| compound | space group | case | theory | remark | result | lab value |
|---|---|---|---|---|---|---|
| columbite-type cadmium metaniobate | - | - | DFT-PBEsol | - | theoretical band gap 3.6 eV | - |
| In₇As₃Sb₄ | R3 | - | DFT-HSE06 | - | theoretical band gap 0.3 eV | - |
| AgCo₄NiGa₂ | R3̄m | - | DFT-r2SCAN | - | density of electronic states g(E) within roughly 0.2 eV on either side of the Fermi level 0.836 states/eV per atom; spin polarisation near the Fermi level -57.24 %; maximum atom-resolved spin moment 1.467 μ_B | - |
| V11Co | Immm | +2.4% uniaxial strain along [001] | DFT (LDA) | - | density of electronic states g(E) within roughly 0.4 eV on either side of the Fermi level 1.308 states/eV per atom | - |
| NbVReMoB4 | Amm2 | +0.5% biaxial strain in the (100) plane | DFT-r2SCAN | - | volume 10 Å3/atom | - |
| Y₂Pt₃PdAl₂ | P3m1 | -1% axial strain in the [0001] direction | vdW-DF2 | - | volume 20 Å3/atom | - |
| anti-La2O3-type magnesium nitride | - | - | DFT-HSE06 | - | volume 11 Å3/atom | - |
| Sc₄C | Cmce | - | TM | - | volume 20 Å3/atom | - |
| alpha-CsReO4 | I41/amd | - | GLLB-SC | - | theoretical band gap 6.7 eV | - |
| PbAl₂ZrO₆ | Amm2 | - | DFT-PBEsol | without LO-TO splitting | highest optical phonon frequency at Γ 792 cm⁻¹ | - |
| BaAuCdGe₂ | I4̄m2 | - | TM | - | density of electronic states g(E) within roughly 0.2 eV on either side of the Fermi level 0.283 states/eV per atom | - |
| CaC2 | I4/mmm | - | DFT-PBEsol | - | volume 15 Å3/atom | CaC2 (P-1): volume = 16.32 Å³/atom (diffraction) |
| LaY₂RhPd₂Al₃ | Amm2 | - | DFT-r2SCAN | - | mass density 6.446 g/cm³; nearest-neighbor distance averaged over all atoms 2.750 Å; unit-cell edge length a 3.947 Å; unit cell dimension b 12.56 Å; unit-cell parameter c 7.416 Å; mean distance between the aluminum site and the 12 closest atoms 3.047 Å | - |
| Al₃Sb₂As | Cmcm | -2.4% axial strain in the [001] direction | DFT-r2SCAN | - | maximum first-shell bond length around arsenic 2.758 Å; strain averaged over the two transverse directions 0.716 % | - |
| calcite-type gallium borate | - | - | MGGAC | - | threshold energy for strong absorption (10 per micrometer) 7.295 eV; reflectance at 589 nm 7.993 %; n(589 nm) 1.788; extinction coefficient k at 589 nm 0.000; n(193 nm) 2.068; extinction coefficient k at 193 nm 0.074 | - |
| CdHg₂Zn₂S₅ | C222₁ | - | PET-OMAD-S (machine-learned potential) | - | lowest ω_opt(Γ) (< 0 if imaginary) 20.24 cm⁻¹ | - |
| SrHgGeSe4 | Ama2 | at 1 GPa | PET-OMAD-S+D3(BJ) (machine-learned potential) | - | volume 25 Å3/atom | SrHgGeSe4 (Ama2) at ambient pressure: volume = 27.61 Å³/atom (293 K, diffraction) |
| In₂Ga₂ZnCuO₈ | Pm | uniaxial ε_[010] = +2%, ε⊥ = 0 | DFT-PBEsol | - | density of electronic states g(E) within roughly 0.4 eV on either side of the Fermi level 0.160 states/eV per atom; spin polarisation near the Fermi level -80.81 %; maximum atom-resolved spin moment 0.608 μ_B; strain energy Es 2.724 meV atom⁻¹; uniaxial stress (tension positive) 4.287 GPa | - |
| V₂CrMo | P4/mmm | - | DFT (LDA) | - | density of electronic states g(E) within roughly 0.2 eV on either side of the Fermi level 0.847 states/eV per atom; average Fermi velocity 5.116 10⁵ m/s | - |
| rhombohedral arsenic telluride | - | +0.75% equibiaxial strain in (0001) | HSE12 | - | theoretical band gap 0.5 eV | unstrained As2Te3 (amorphous): optical gap = 0.83 eV (300 K, liquid quenched) |
| Ge₅Si₂ | R3m | external pressure of 3 GPa | DFT-PBEsol | - | electron effective mass 0.25 m_0 | - |
| YRh₂B₂C | I4/mmm | external pressure of 10 GPa | DFT-PBEsol | without LO-TO splitting | highest optical phonon frequency at Γ 1357 cm⁻¹ | - |
| HfV₂SnS₈ | P2/m | - | HSE06+D3(BJ) | doubtful: the cell isn't fully relaxed | theoretical band gap 0.0 eV | - |
| Al4CN2O | I-42m | - | MS2 | - | volume 11 Å3/atom | - |
| HgZn₄SeTe₄ | Cm | external pressure of 3 GPa | DFT-HSE06 | - | theoretical Eg (direct) 1.556 eV | - |
| Ti₃Co₂Cu | P3̄m1 | - | SCAN+rVV10 | doubtful: it includes the strain energy of another functional's geometry | formation energy per atom -0.4 eV atom⁻¹ | - |
| GeSeTe | Immm | at 4.5 GPa | SOGGA | - | density of electronic states g(E) within roughly 0.2 eV on either side of the Fermi level 0.280 states/eV per atom | - |
| Y₄SiO₈ | C2/m | external pressure of 1.5 GPa | DFT-r2SCAN | - | unit-cell edge length a 13.66 Å; unit cell dimension b 3.318 Å; unit-cell parameter c 9.802 Å; mass density 4.832 g/cm³; nearest-neighbor distance averaged over all atoms 2.021 Å; minimum first-shell distance around Y 2.121 Å | - |
| Mg₂MnSe₃ | Imm2 | FM configuration | DFT-PBEsol | - | unit-cell edge length a 4.180 Å; unit cell dimension b 12.47 Å; unit-cell parameter c 5.871 Å; mass density 3.694 g/cm³; nearest-neighbor distance averaged over all atoms 2.525 Å | - |
| PbGe₃Te₄ | R3m | external pressure of 3 GPa | QSGW | - | threshold energy for strong absorption (10 per micrometer) 1.171 eV; reflectance at 589 nm 62.96 %; n(589 nm) 5.321; extinction coefficient k at 589 nm 4.185; n(193 nm) 1.071; extinction coefficient k at 193 nm 2.210 | - |
| Mn₄Ni₅ | I4/mmm | - | DFT-r2SCAN | not the ground state; doubtful | volume 12 Å3/atom | - |
| BaSrCu₃O₅ | C2/m | C2/m-ordered, unlike-pair fraction 100% | DFT (LDA) | doubtful: it includes the strain energy of another functional's geometry | formation energy per atom -1.8 eV atom⁻¹ | - |